First-principles data

AgScTe2 in I-42d, at 1 GPa | PET-OMat-S (machine-learned potential) | volume 33.7 Å³/atom
CuFeSe2 in P-42m, -3% biaxial strain in the (001) plane | SevenNet-0 (machine-learned potential) | volume 20.1 Å³/atom; vs expt.: unstrained CuFeSe2 (P-42c): volume = 21.12 Å³/atom (diffraction)
MgNb2O6 in P42/mnm, -1.5% biaxial strain in the (001) plane | PBEsol | volume 11.1 Å³/atom; vs expt.: unstrained MgNb2O6 (Pbcn): volume = 11.31 Å³/atom (diffraction)
CsBr in P63/mmc | MACE-MPA-0+D3(BJ) (machine-learned potential) | volume 58.7 Å³/atom
tetragonal Ba₂TiSnO₆ in P4/mmm, (100) biaxial strain, ε = -0.8% | PBE | volume 13.8 Å³/atom
zinc-blende AlP in F-43m | PBEsol | volume 20.5 Å³/atom
rhombohedral HgZnSeTe in R3m, (0001) biaxial strain, ε = +1.2% | PBE | volume 30.4 Å³/atom
tetragonal Hf₂SiN₄ in I-42d | PBE | volume 12.4 Å³/atom
GeSi3 in Pmn21, -0.75% biaxial strain in the (001) plane | Tersoff (force field) | volume 20.5 Å³/atom
orthorhombic CrB₄ in Immm, (010) biaxial strain, ε = +2% | PET-OMAD-S (machine-learned potential) | volume 7.5 Å³/atom; vs expt.: unstrained CrB4 (Immm): volume = 7.48 Å³/atom (293 K, diffraction)
high tridymite (SiO₂) | LDA | volume 16.9 Å³/atom; vs expt.: volume = 15.23 Å³/atom (diffraction)
tetragonal AgCoAl in I4mm | r²SCAN | volume 13.6 Å³/atom
rhombohedral B₂CS in R3m | PBEsol | volume 8.9 Å³/atom
cubic Rh in Fm-3m, at 7.5 GPa | CHGNet 0.3.0 (machine-learned potential) | volume 13.8 Å³/atom; vs expt.: Rh (Fm-3m) at ambient pressure: volume = 13.75 Å³/atom (diffraction)
orthorhombic ZrTi₇Si₈ in Pmmm | MACE-MPA-0 (machine-learned potential) | volume 14.9 Å³/atom
rock salt HfN | LAK | volume 11.7 Å³/atom; vs expt.: volume = 11.53 Å³/atom (diffraction)
trigonal Zn₈S₅Se₃ in P3m1, (0001) biaxial strain, ε = +3% | PBE+D3(BJ) | volume 21.6 Å³/atom
hcp Al in P63/mmc, +1% biaxial strain in the (0001) plane | PBEsol | volume 16.5 Å³/atom; vs expt.: unstrained Al (Fm-3m): volume = 16.60 Å³/atom (diffraction)
rhombohedral InVC₂ in R3m, (11-20) biaxial strain, ε = +1.5% | PET-OMAD-S (machine-learned potential) | volume 13.8 Å³/atom
cubic KTaO₃ in Pm-3m | SevenNet-l3i5+D3(BJ) (machine-learned potential) | volume 12.9 Å³/atom; vs expt.: volume = 12.69 Å³/atom (298 K, diffraction)
orthorhombic KAlCrO₄ in Imm2 | PBE+U | volume 17.0 Å³/atom
tetragonal PbTi₂SnO₆ in P4/mmm, at 6 GPa | PBEsol | volume 11.6 Å³/atom
trigonal MoReS₂Se₂ in P3m1 | PBE+D3(BJ) | volume 18.2 Å³/atom
monoclinic SnGeSi₆O₁₆ in C2 | PBEsol | volume 15.1 Å³/atom